- RhPdNi$_2$Ga$_2$ (P4mm): PET-OMat-S (machine-learned potential) energy of formation -0.4 eV/atom
- MgAlInGeO$_6$ (R3), in the unit cell of MgAlInSnO$_6$: HSE06+BSE refractive index at 589 nm with excitons 2.003
- NbPt$_6$Sn (P4/mmm): DFT (PBEsol) elastic constant C33 329.7 GPa, elastic constant C44 68.18 GPa, Poisson's ratio (Hill average) 0.357, longitudinal speed of sound in a polycrystal 4.369 km/s, transverse speed of sound in a polycrystal 2.060 km/s, elastic Debye temperature 275.1 K
- ordered In$_{0.5}$Ga$_{0.375}$Al$_{0.125}$As (P-4m2): hybrid DFT (HSE06) volume 26 Å³/atom
- Zn$_2$Fe$_3$Ge (R-3m), magnetic configuration: parallel: DFT (LDA) net moment 0.9 μB/atom
- FeO (P6$_3$mc), in the unit cell of CoO: hybrid DFT (HSE06) net moment 2.0 μB/atom
- rhombohedral KNbO$_3$, shear strain of +0.75% between the [11-20] and [1-100] directions: rSCAN calculated smallest direct gap 3.905 eV
- Cu$_2$HgSnS$_2$Se$_2$ (P1): hybrid DFT (HSE06) (remark: doubtful: it includes the strain energy of another functional's geometry) energy relative to the Fmm2 order 14.22 meV/atom
- InGa$_5$P$_2$Sb$_4$ (P3m1), (0001) plane strained biaxially by -0.75%: DFT (r2SCAN) volume 27 Å³/atom
- FePd$_6$Ni$_2$ (Fmmm), (001) plane strained biaxially by +2.4%: BEEF-vdW calculated band gap 0.0 eV
- ordered SrZr$_{0.5}$Ti$_{0.5}$O$_3$ (P2$_1$/c), in the unit cell of Sr$_2$ZrSnO$_6$: hybrid DFT (HSE06) calculated smallest direct gap 4.033 eV
- ZnGa$_2$Po$_4$ (Aem2): hybrid DFT (HSE06) calculated band gap 0.6 eV
- C$_6$H$_2$B$_2$Br$_2$Se$_4$ (P-1), in the unit cell of C$_6$H$_2$B$_2$Cl$_2$Se$_4$: DFT (LDA) calculated band gap 2.8 eV
- TiVB$_2$ (Pmc2$_1$): MS2 calculated band gap 0.0 eV
- WAu$_5$ (P-62m): DFT (PBEsol) volume 17 Å³/atom
- Hf$_3$Pd$_2$Sn$_3$ (P-62m): TM density of states within about 0.2 eV of the Fermi level 0.521 states/eV per atom
- VCoGe$_2$ (P4/nmm): vdW-DF2 energy of formation 0.1 eV/atom
- BaMgMnO$_4$ (I4mm): PBEsol+DMFT calculated band gap 1.1 eV
- Cs2InBiBr6 (Fm-3m), -1% biaxial strain in the (001) plane: DFT (r2SCAN) calculated smallest direct gap 0.646 eV
- Ca$_2$MnO$_4$ (I4/mmm): hybrid DFT (HSE06) (remark: not the ground state) energy of formation -2.5 eV/atom
- Yb$_2$Eu$_2$Bi$_2$O (I4/mmm): DFT (PBEsol) (remark: 4f moments left out) spin polarisation near the Fermi level 98.30 %, largest spin moment on one atom 6.615 μB
- CoPt2Ni8 (C2/m), +1% biaxial strain in the (010) plane: HISS net moment 0.8 μB/atom
- Ga2Al2NSb3 (P3m1): vdW-DF3-opt1 density of states within about 0.2 eV of the Fermi level 0.124 states/eV per atom
- NbS$_2$ (P-6m2), P = 2 GPa: DFT (LDA) calculated band gap 0.0 eV; vs experiment: NbS2 (2H, P63/mmc) at ambient pressure: band gap 0 eV (a metal, no gap)
- NbAsO$_5$ (P4/nmm): hybrid DFT (HSE06) calculated smallest direct gap 5.402 eV
- Li$_2$HPS$_4$ (P1), -3% [100] uniaxial strain, lateral dimensions fixed: hybrid DFT (HSE06) calculated smallest direct gap 3.798 eV, energy relative to the unstrained cell 2.429 meV/atom, uniaxial stress, positive in tension -1.229 GPa
- WMo$_2$Se$_4$Te$_2$ (P3m1): rev-vdW-DF2 calculated band gap 0.6 eV
- 15R-ZnS (R3m), (0001) plane strained biaxially by +3%: PET-MAD-S 1.6 (machine-learned potential) volume 20 Å³/atom; vs experiment: unstrained ZnS (15-layer polytype, R3m): volume 19.85 Å³/atom (diffraction)
- RuAu$_7$ (Fm-3m): rSCAN (remark: doubtful: it includes the strain energy of another functional's geometry) energy of formation 0.2 eV/atom
- C$_{10}$H$_{12}$N$_2$O$_8$S$_2$ (P-1), P = 1 GPa: r²SCAN+rVV10 volume 10 Å³/atom; vs experiment: C10H12N2O8S2 (P-1) at ambient pressure: volume 10.53 Å³/atom (diffraction)
- YFeO$_3$ (Imma): DFT (r2SCAN) density of states within about 0.2 eV of the Fermi level 0.125 states/eV per atom, spin polarisation near the Fermi level -37.40 %, largest spin moment on one atom 4.141 μB, energy relative to the R-3c structure -12.94 meV/atom
- Ca$_8$Zn$_6$CdIn (Cmmm): vdW-DF2 (remark: doubtful: it includes the strain energy of another functional's geometry) energy of formation -0.4 eV/atom